| Compound | Symmetry | System | Method | Remark | Result | measured |
|---|---|---|---|---|---|---|
| Cd3ZnSe4 | P3m1 | - | Stillinger-Weber (force field) | - | volume per atom 26.3 A^3/atom | - |
| ZrTi3Si4 | Pmmm | - | r2SCAN | - | average DOS within approximately ±0.2 eV of the Fermi level 0.525 states/eV per atom | - |
| Mo4S3Se5 | Cm | - | PBE+D3(BJ) | - | average nearest-neighbor distance at the 6-coordinate Mo site 2.480 Å | - |
| VBr2 | P-3m1, trigonal | - | rSCAN | not the ground state | net magnetic moment μ 1.00 Bohr magnetons per atom | - |
| CuAl2 | Cmcm | - | EAM (force field) | - | volume per atom 15.3 A^3/atom | CuAl2 (I4/mcm): volume = 14.96 Å³/atom (diffraction) |
| Co | Fm-3m | - | EAM (force field) | - | incompressibility 176 GPa | bulk modulus = 182 GPa (300 K) |
| Mg3SeTe2 | P3m1, trigonal | - | PBEsol | - | modulus of rigidity (Hill average) 12.48 GPa; Young's modulus E in the Hill approximation 33.82 GPa; C11 59.15 GPa; C12 30.05 GPa; C13 26.98 GPa | - |
| AlB2-type ScB2 | P6/mmm, hexagonal | at 12 GPa | PBE | - | volume strain εV -5.499 % | - |
| GaAlO3 | R-3 | - | PBE | - | volume per atom 9.4 A^3/atom | - |
| cubic SrF2 | Fm-3m | +1% biaxial strain in the (110) plane | PBE | - | theoretical Eg 6.70 eV | - |
| PtAu | P-6m2 | -1% uniaxial strain along [0001] | PET-OMat-S (machine-learned potential) | - | elastic strain energy 0.795 meV atom⁻¹; tension-positive uniaxial stress -1.540 GPa | - |
| Hf6TiC7 | R-3m | - | PBEsol | - | formation energy from the elements -1.03 eV per atom | - |
| Co2Mo | Fd-3m, cubic | -0.75% uniaxial strain along [001] | PBEsol | - | volume per atom 11.7 A^3/atom | - |
| FeCuBaAs2 | F222, orthorhombic | - | PBE | - | average DOS within approximately ±0.4 eV of the Fermi level 0.434 states/eV per atom; largest local magnetic moment (spin contribution) 2.672 μ_B | - |
| AuCu3-type Pd3La | - | - | PBE | - | average DOS within approximately ±0.2 eV of the Fermi level 0.247 states/eV per atom; average electron speed at the Fermi level 7.408 10⁵ m/s; modulus of rigidity (Hill average) 46.04 GPa; Young's modulus E in the Hill approximation 121.1 GPa; C11 165.8 GPa; C12 80.97 GPa | - |
| PbSi3C4 | P3m1, trigonal | - | MACE-MPA-0 (machine-learned potential) | - | incompressibility 186 GPa | - |